With HSE06, we obtain for FLuO (space group R-3m, #166) a computed min. direct gap of 7.01 eV.
Calculations on Rb2HfF6 (space group P-3m1) with HSE06 yield a computed min. direct gap of 9.66 eV.
Calculations on Na2CN2 (space group C2/m) with HSE06 yield a computed min. direct gap of 4.46 eV and a volumetric mass density of 2.18 g/cm³.
Calculations on KPS3 (space group Immm, #71) with HSE06 yield a computed min. direct gap of 2.73 eV.
Calculations on Eu3O8P2 (space group R-3m, #166) with HSE06 yield a computed min. direct gap of 3.18 eV.
With HSE06, we obtain for CaAl2ThO6 (space group Pmn21) a computed min. direct gap of 7.02 eV and a volumetric mass density of 6.71 g/cm³.
Calculations on F6TiV (space group Fm-3m, #225) with PBE0 yield a computed min. direct gap of 2.57 eV and a volumetric mass density of 2.93 g/cm³.
With r2SCAN+rVV10, we obtain for CdCl4Na2 (space group I-42d, #122) a computed min. direct gap of 4.13 eV.
With HSE06, we obtain for Na2O3Ti (space group C2/c, #15) a computed min. direct gap of 4.01 eV.
Calculations on S3O4Cl6 (space group C2) with r2SCAN+D4 yield a computed min. direct gap of 2.81 eV.
Calculations on CaCdO2 (space group I4_1/amd, #141) with HSE06 yield a computed min. direct gap of 3.52 eV and a volumetric mass density of 5.73 g/cm³. When Cd0.5Ca0.5O (alloy, Fm-3m) is measured, the optical gap is 2.83 eV.
With HSEsol, we obtain for Cs2Pd3Se4 (space group Fmmm, #69) a computed min. direct gap of 2.15 eV, a volumetric mass density of 5.83 g/cm³ and an energy relative to the most stable decomposition products of -102 meV/atom.
With HSE06, we obtain for TlHgBr3 (space group Pnma) a computed min. direct gap of 2.92 eV.
Calculations on CuLiO (space group P4/mmm, #123) with HSE06 yield a computed min. direct gap of 1.46 eV.
With r2SCAN0, we obtain for AsF6Li (space group R-3, #148) a computed min. direct gap of 10.21 eV, a volumetric mass density of 3.57 g/cm³ and an energy relative to the most stable decomposition products of -145 meV/atom.
With HSE06, we obtain for GaO(OH) (space group Cm) a computed min. direct gap of 5.30 eV. In the lab, GaO(OH) (α, Pnma) shows an optical gap of 5.27 eV (direct allowed transition, sol-gel dip-coated film on quartz, UV-VIS absorption).
Calculations on O6P2Pd (space group Pmna, #53) with r²SCAN yield a computed min. direct gap of 2.27 eV.
Calculations on CuO9Ru2Sr3 (space group C2/c, #15) with HSE06 yield a computed min. direct gap of 2.35 eV and a volumetric mass density of 6.14 g/cm³.
With HSE06, we obtain for BrI4NbZr (space group P-1, #2) a computed min. direct gap of 1.59 eV.
With PBE0, we obtain for LiHfON (space group I41md) a computed min. direct gap of 4.99 eV, a volumetric mass density of 8.14 g/cm³ and an energy relative to the most stable decomposition products of 26 meV/atom.
With HSE06, we obtain for BiCsF6Pb (space group Cmcm, #63) a computed min. direct gap of 5.28 eV.
With HSE06, we obtain for BeK4N2 (space group R-3m, #166) a computed min. direct gap of 1.51 eV, a volumetric mass density of 2.15 g/cm³ and an energy relative to the most stable decomposition products of 361 meV/atom.
Calculations on Cs2AgCuO2 (space group C2/m) with r2SCANh yield a computed min. direct gap of 2.18 eV and a volumetric mass density of 4.65 g/cm³.
Calculations on Cs2HfI6 (space group Fm-3m, #225) with HSE06 yield a computed min. direct gap of 3.20 eV, a volumetric mass density of 4.72 g/cm³ and an energy relative to the most stable decomposition products of -77 meV/atom.